Simulation summary

At the PBE+U level, Co1 O3 Sb1 (Pnma, #62) shows a largest spin moment on one atom of 2.680 μB.

At the rev-vdW-DF2 level, Mn1 P1 Se3 (R-3, #148) (+1.5% shear strain between [11-20] and [1-100]) shows a largest spin moment on one atom of 4.118 μB, an energy relative to the unstrained cell of 0.449 meV/atom and a shear stress of 0.423 GPa. In experiments on unstrained Mn1 P1 Se3 (layered rhombohedral, R-3), the ordered moment is 4.666 μB (powder, for Mn, 15 K, neutron magnetic PDF).

According to DFT-HSE06, S4 Se2 Ti2 V1 (P3m1, #156) (-3% biaxial strain in the (0001) plane) has a largest spin moment on one atom of 1.242 μB.

At the DFT (LDA) level, olivine LiFeAsO4 (remark: not the ground state) shows a largest spin moment on one atom of 3.549 μB.

At the r2SCAN+rVV10 level, Fe1 O3 Sc1 (R32, #155) (at 4 GPa) shows a largest spin moment on one atom of 3.764 μB. As measured, Fe1 O3 Sc1 (R3c) at ambient pressure has an ordered moment of 3.71 μB (for Fe, 5 K, neutron powder diffraction).

According to DFT (LDA), Cs2 F6 Fe1 Tl1 (Fm-3m, #225) (+1.12% shear strain between [110] and [001]) has a largest spin moment on one atom of 4.078 μB, an energy relative to the unstrained cell of 0.059 meV/atom and a shear stress of 0.125 GPa.

According to PBE+U, As17 Gd6 Ir6 (I-43m, #217) has a largest spin moment on one atom of 6.900 μB.

At the DFT-PBE level, Co1 P2 Ti2 (P6_3/mmc, #194) shows a largest spin moment on one atom of 0.280 μB.

According to DFT-PBE, MgCr4O8 (F-43m) (spins alternating (001) planes) has a largest spin moment on one atom of 1.954 μB.

According to vdW-DF-cx, Ba2LaRuO6 (P-1) has a largest spin moment on one atom of 1.883 μB. In experiments on Ba2LaRuO6 (P-1), the ordered moment is 1.96 μB (powder, for Ru, neutron diffraction).

According to DFT-r2SCAN, Ba2 O6 Ru1 Zr1 (Cmmm, #65) (on the lattice of Ba2TiRuO6) (remark: doubtful) has a largest spin moment on one atom of 1.421 μB.

According to DFT-r2SCAN, B1 F5 Ni1 (P4/n, #85) has a largest spin moment on one atom of 1.780 μB.